r²SCAN run on FeGaAl in I4mm finished: maximum sphere-projected spin moment = 1.36 Bohr magnetons
r²SCAN run on CdRhNpO6 in P-31c, No. 163 finished: maximum sphere-projected spin moment = 1.07 Bohr magnetons
r²SCAN run on SrVSeO6 in P-31c finished: maximum sphere-projected spin moment = 0.71 Bohr magnetons
r²SCAN run on Ti9ZnBi2 in P4/mmm, No. 123 finished: maximum sphere-projected spin moment = 0.88 Bohr magnetons
r2SCAN+U run on Sr3ScCrO6 in R-3c, No. 167 finished: maximum sphere-projected spin moment = 2.39 Bohr magnetons, average spin splitting in the highest 1 eV of occupied states = 0.002 eV, mean spin-splitting energy over the first 1 eV of the unoccupied bands = 0.015 eV, E(best non-AM order) − E(best AM order) = 0.3 meV per magnetic atom
r2SCAN+rVV10 run on MnSbO2At in P2_1/m, No. 11 finished: maximum sphere-projected spin moment = 4.04 Bohr magnetons
r2SCAN+U+rVV10 run on CsFe2Cl6 in C2, No. 5 finished: maximum sphere-projected spin moment = 3.87 Bohr magnetons, E(best non-AM order) − E(best AM order) = -0.4 meV per magnetic atom
r2SCAN+rVV10 run on mackinawite (FeS) in P4/nmm finished: maximum sphere-projected spin moment = 2.93 Bohr magnetons; vs observed: FeS (P-62c): ordered moment 3.21 μB (for Fe)
r²SCAN run on CrTi5N6 in C2/m, No. 12 finished: maximum sphere-projected spin moment = 2.17 Bohr magnetons
r2SCAN+U run on NiCoO3 in P-1, No. 2 finished: maximum sphere-projected spin moment = 1.61 Bohr magnetons
r²SCAN run on Li3RhO4 in C2/m, No. 12 finished: maximum sphere-projected spin moment = 0.86 Bohr magnetons
r2SCAN+U run on Ba3Ti2MoO9 in C2/m, No. 12 finished: maximum sphere-projected spin moment = 1.04 Bohr magnetons